formula, symmetry, case, observed, theory, remark, result
SnAs2Se2Te2, -, 2D slab, -, DFT-HSE06, -, calculated band gap Eg 0.6 eV
rhombohedral Ni3Se2, -, -1% biaxial strain in the (0001) plane, unstrained Ni3Se2 (R32): volume 15.22 Å³/atom (diffraction), DFT-PBE, -, V/N 15 Å³/atom
AlN, -, -1.6% biaxial strain in the (10-10) plane, -, PET-MAD-S 1.6 (machine-learned potential), -, E_strained − E_unstrained 6.792 meV atom⁻¹; mean in-plane stress (negative in compression) -6.668 GPa
orthorhombic GeS, -, +2.4% biaxial strain in the (100) plane, "unstrained GeS (Pnma): smallest direct gap 1.6 eV (single crystal, room-temperature absorption)", GW (G0W0 from PBE), -, calculated minimum direct band gap 1.906 eV
monoclinic HfTi3Si4, "Pm, #6", +1.2% biaxial strain in the (001) plane, -, DFT-PBE, -, calculated band gap Eg 0.0 eV
triclinic CdTaVO6, "P-1, #2", P-1 order with 67% unlike pairs, -, DFT-r2SCAN, doubtful, effective mass of electrons 3.14 m0
trigonal Hg2SSe, "P3m1, #156", +1% biaxial strain in the (0001) plane, -, DFT-PBE, -, E_strained − E_unstrained 1.583 meV atom⁻¹; mean in-plane stress (negative in compression) 0.734 GPa
triclinic Re2O4Cl5, "P1, #1", +0.75% biaxial strain in the (001) plane, -, DFT-PBEsol, -, max. atomic spin moment ms 0.719 Bohr magnetons
tetragonal Si3Sn, "P-4m2, #115", -, -, DFT-r2SCAN, -, arithmetic mean of the Voigt and Reuss shear moduli 51.87 GPa; Hill-averaged Young's modulus 127.6 GPa; elastic modulus C11 154.9 GPa; elastic modulus C12 28.34 GPa; elastic modulus C13 52.21 GPa
zinc-blende SiGe, -, -, -, DFT-PBE, -, V/N 22 Å³/atom
rhombohedral NaBiTi2O6, "R3, #146", -, "Na0.5Bi0.5TiO3 (alloy, R3c): optical gap 3.03 eV (ceramic, direct-gap Tauc plot, UV-visible Tauc plot)", LAK, -, calculated band gap Eg 3.2 eV
delafossite PdCoO2, R-3m, +1.2% uniaxial strain along [11-20], "unstrained PdCoO2 (delafossite, R-3m): band gap 0 eV (metallic, no gap)", DFT-PBE, -, calculated band gap Eg 0.0 eV